Simulation summary

Task: estimate the hybrid DFT (HSE06) result for ZnInGaSe<sub>4</sub> in I-4.
Answer: volume 25.9 Å³/atom

Q: What does DFT (PBEsol) give for HfRuFeGe in F-43m?
A: The volume is 14.0 Å³/atom.

Task: estimate the rSCAN result for AlP in P42/mnm.
Answer: volume 21.4 Å³/atom

Task: estimate the PET-OMat-S+D3(BJ) (machine-learned potential) result for Ga<sub>5</sub>AlSb<sub>6</sub> in P31m.
Answer: volume 28.9 Å³/atom

In experiments on S (Fddd), the volume is 25.52 Å³/atom (diffraction).
Task: estimate the r2SCAN+D3(BJ) result for S in Cmme.
Answer: volume 24.2 Å³/atom

Q: What does r2SCAN+SOC give for AgTe<sub>2</sub>S in Cm?
A: The volume is 26.9 Å³/atom.

Q: What does DFT-LDA give for PbZn<sub>3</sub>Se<sub>3</sub>Te in R3m?
A: The volume is 26.3 Å³/atom.

Q: What does DFT (r2SCAN) give for Ta<sub>2</sub>TiAlN<sub>2</sub> in P4/nmm?
A: The volume is 12.4 Å³/atom.

Q: What does hybrid DFT (HSE06) give for SnSiO4 in I-4 (+1.5% biaxial strain in the (001) plane)?
A: The volume is 18.8 Å³/atom.

Task: estimate the DFT-LDA result for ZnGa2Te4 in P-42m.
Answer: volume 28.7 Å³/atom

Task: estimate the DFT (PBEsol) result for CdHg5Se2Te4 in Cm (at 2 GPa).
Answer: volume 31.2 Å³/atom

Task: estimate the PET-OMat-S (machine-learned potential) result for AgZn3InS5 in P1.
Answer: volume 22.1 Å³/atom

Q: What does rSCAN give for NbRhPb in F-43m?
A: The volume is 20.4 Å³/atom.

Q: What does r2SCAN+D3(BJ)-ATM give for LuGe<sub>2</sub>TaO<sub>8</sub> in I-4?
A: The volume is 10.3 Å³/atom.

Q: What does optB88-vdW give for Hf<sub>3</sub>GeSn<sub>2</sub> in P3m1?
A: The volume is 25.6 Å³/atom.

Task: estimate the DFT (r2SCAN) result for SnPb<sub>3</sub>O<sub>8</sub> in Pm.
Answer: volume 12.9 Å³/atom

Q: What does DFT (PBEsol) give for GaAlNP in P3m1 (-2.25% uniaxial strain along [11-20])?
A: The volume is 15.0 Å³/atom.

Q: What does DFT-LDA give for Mg<sub>3</sub>ZnO<sub>2</sub>S<sub>2</sub> in Pmm2?
A: The volume is 13.1 Å³/atom.

Q: What does DFT (r2SCAN) give for GaAlB<sub>2</sub>N<sub>4</sub> in Amm2?
A: The volume is 8.2 Å³/atom.

Task: estimate the hybrid DFT (HSE06) result for V<sub>2</sub>Sn in I4/mmm (-2% biaxial strain in the (100) plane).
Answer: volume 15.1 Å³/atom

Experiment gives BaSF (C2/m) a volume of 22.68 Å³/atom (293 K, diffraction).
Q: What does HSEsol+SOC give for BaSF in C2/m?
A: The volume is 22.0 Å³/atom.

Q: What does MACE-MPA-0 (machine-learned potential) give for MgAgInSn in Cm?
A: The volume is 25.0 Å³/atom.

Task: estimate the r2SCAN+rVV10 result for Ca<sub>2</sub>Co<sub>2</sub>CSi in C2/m.
Answer: volume 16.7 Å³/atom

Task: estimate the r2SCAN+D3(BJ) result for ZrPt2S3Se3 in P3m1.
Answer: volume 21.0 Å³/atom